HgCd$_2$Sn$_2$Te$_5$ (Imm2, No. 44) by r2SCAN => cell volume per atom 29.7 Å3/atom
zinc-blende CdTe, external pressure of 1 GPa by LDA => cell volume per atom 31.9 Å3/atom; vs measured: CdTe (F-43m) at ambient pressure: volume = 34.01 Å³/atom (diffraction)
Ca$_3$In$_2$Ge (Cmmm, No. 65) by BEEF-vdW => cell volume per atom 27.8 Å3/atom
YSc$_5$AlN$_7$ (R3m, No. 160), under uniaxial strain of -2% in the [1$\bar{1}$00] direction by PBEsol => cell volume per atom 11.1 Å3/atom